Calculated properties

1. WPCl, sheet, +1% biaxial strain in its plane: DFT-PBEsol (remark: doubtful) ionization potential 6.35 eV
2. Au2 Co1 Ni1 Sn4 in #12: SevenNet-l3i5 (machine-learned potential) energy of formation -0.19 eV per atom
3. O4 Ti1 V1 in #26: PET-OMat-S (machine-learned potential) volume 16.8 Å³ per atom
4. Hf1 Mn6 Sn6 in #191: DFT-PBE density of states within about 0.4 eV of the Fermi level 0.550 states/eV per atom, spin polarisation near the Fermi level -4.64 %, largest spin moment on one atom 2.352 μB [experiment: ordered moment = 2.18 μB (for Mn, at 2 K, by neutron diffraction)]